When rhombohedral double perovskite Ba<sub>2</sub>BiSbO<sub>6</sub> (+0.5% biaxial strain in the (0001) plane) is calculated with vdW-DF2, the atomic volume is 17 Å³/atom. Experiment gives unstrained Ba2BiSbO6 (R-3) a volume of 15.66 Å³/atom (diffraction).
We ran vdW-DF-C09 on Pb4SnS5 (R-3m) and found that its atomic volume is 26 Å³/atom.
We ran DFT-r2SCAN on RuNi<sub>2</sub>Cu<sub>3</sub> (Pm) (+2% biaxial strain in the (010) plane) and found that its atomic volume is 12 Å³/atom.
When Ti<sub>8</sub>C<sub>2</sub>N<sub>3</sub> (C2/m) (+1.5% biaxial strain in the (001) plane) is calculated with GFN1-xTB (tight binding), the atomic volume is 12 Å³/atom.
We ran PET-MAD-S 1.6 (machine-learned potential) on Pb<sub>2</sub>Mg<sub>3</sub>S<sub>4</sub>Se (R3m) and found that its atomic volume is 28 Å³/atom.
We ran DFT-r2SCAN on Ca<sub>2</sub>LaInS<sub>4</sub> (P2/m) and found that its atomic volume is 26 Å³/atom.
We ran DFT-HSE06 on MnCo<sub>2</sub>Ir<sub>2</sub>ZnGa<sub>2</sub> (P4mm) (remark: doubtful) and found that its atomic volume is 13 Å³/atom.
We ran MACE-MPA-0 (machine-learned potential) on Mg<sub>2</sub>RuH<sub>6</sub> (Fm-3m) and found that its atomic volume is 8 Å³/atom.
We ran PET-OMat-S (machine-learned potential) on Sr<sub>3</sub>SnGe<sub>5</sub>P<sub>6</sub> (Cm) and found that its atomic volume is 24 Å³/atom.
When Ga<sub>3</sub>Se<sub>2</sub> (R-3m) is calculated with MS1, the atomic volume is 21 Å³/atom.
When YNi<sub>3</sub>B<sub>2</sub> (P6/mmm) is calculated with DFT-PBEsol, the atomic volume is 11 Å³/atom.
When Ag<sub>5</sub>Sn<sub>2</sub> (P-1) is calculated with DFT-r2SCAN, the atomic volume is 19 Å³/atom.
We ran optPBE-vdW on ordered GeSe<sub>0.75</sub>Te<sub>0.25</sub> (Pm) (+0.8% uniaxial strain along [010]) and found that its atomic volume is 27 Å³/atom.
When C14H8Hg2I4S6 (P-1) (+0.75% biaxial strain in the (001) plane) is calculated with r²SCAN+D3(BJ), the atomic volume is 18 Å³/atom. In the lab, unstrained C14H8Hg2I4S6 (P-1) shows a volume of 17.91 Å³/atom (100 K, diffraction).
We ran DFT-PBEsol on TiPt<sub>2</sub>CoGe<sub>2</sub> (P-6m2) and found that its atomic volume is 14 Å³/atom.
When TaNb<sub>2</sub>Mo<sub>4</sub> (R3m) is calculated with DFT-r2SCAN, the atomic volume is 17 Å³/atom.
When HgTe (P3221) (-3.6% uniaxial strain along [0001]) is calculated with LAK, the atomic volume is 38 Å³/atom. Experimentally, unstrained HgTe (F-43m) has a volume of 33.85 Å³/atom (diffraction).
When CdYCu4 (F-43m) is calculated with DFT-HSE06, the atomic volume is 16 Å³/atom.
We ran DFT-PBEsol on ordered Zr<sub>0.5</sub>Ti<sub>0.5</sub>N (C2) and found that its atomic volume is 11 Å³/atom.
We ran DFT-PBEsol on BaPd<sub>2</sub>S<sub>4</sub> (P2<sub>1</sub>/m) (+1.6% biaxial strain in the (001) plane) and found that its atomic volume is 22 Å³/atom.
When ordered BaAu<sub>3</sub>Si<sub>0.5</sub>Ge<sub>0.5</sub> (P4mm) (at 2 GPa) is calculated with DFT-PBEsol, the atomic volume is 22 Å³/atom.
When Sn<sub>8</sub>GeC<sub>7</sub> (P-4) is calculated with PET-OMat-S (machine-learned potential), the atomic volume is 21 Å³/atom.
When C25H23NO (C2) is calculated with rVV10, the atomic volume is 9 Å³/atom. In the lab, C25H23NO (C2) shows a volume of 9.46 Å³/atom (150 K, diffraction).
We ran PET-OMAD-S (machine-learned potential) on In<sub>4</sub>MgS<sub>3</sub> (P2/c) and found that its atomic volume is 23 Å³/atom.